Computed values

Crystal	Space group	Case	experiment	Theory	Remark	Result
Pd3Fe	Pmmn	(100) surface, 4.4 Å film	-	PBE	-	surface energy 1.43 J/m2
Hf2GeSiO8	I-4, #82	V(Hf)^{0} (site 2 of 2), 24-atom host supercell, chemical potentials taken from the elemental phases	-	MACE-MPA-0 (machine-learned potential)	-	defect formation energy 16.75 eV
Sn3GeS4Se4	P-3m1, #164	V(Sn)^{0} (next to 3 S and 3 Se), 36-atom host supercell, chemical potentials taken from the elemental phases	-	SevenNet-0+D3(BJ) (machine-learned potential)	doubtful	defect formation energy 2.03 eV
TaWS4	P-6m2, #187	Sb(Ta), 1/4 substitution	-	LDA	doubtful	density of states within about 0.4 eV of the Fermi level 0.220 states/eV per atom
Mo2S3Se	P-1, #2	Fe(Mo) (next to 4 S and 2 Se), 1/8 substitution	-	PET-OMat-S+D3(BJ) (machine-learned potential)	-	substitution energy 2.21 eV
Zr2VN3	P-3m1, #164	-	-	LDA	doubtful: it includes the strain energy of another functional's geometry	energy of formation -1.93 eV/atom
PdNi2	P-3m1, #164	-	-	PBE	-	lowest optical phonon at the zone centre (negative if imaginary) 92.34 cm⁻¹
Sc2In4O9	Cm, #8	-	-	SevenNet-0 (machine-learned potential)	-	energy of formation -2.17 eV/atom
PtS (platinum(II) sulfide)	P4_2/mmc, #131	V(Pt)^{0}, (001) biaxial strain ε = -1%, 32-atom cell, Pt-rich limit	-	PBE	-	defect formation energy 1.31 eV
BaCa2PbO	P4/mmm, #123	V(Pb)^{0}, 30-atom host supercell, chemical potentials taken from the elemental phases	-	PBE	-	defect formation energy 2.32 eV
CuSi2P3	P3m1	neutral P vacancy (next to 1 Cu and 3 Si), 24-atom cell, from the pure elements	-	PBE	-	defect formation energy 1.04 eV
GaAlO3	Pmn21	(100) surface, 10.7 Å film	GaAlO3 (alloy, R-3c): band gap 6.45 eV (film, XPS energy-loss onset)	HSEsol	doubtful: the cells may differ in a second way, such as a distortion that only some of them made, so their differences needn't come from the stated change	theoretical smallest direct gap 4.194 eV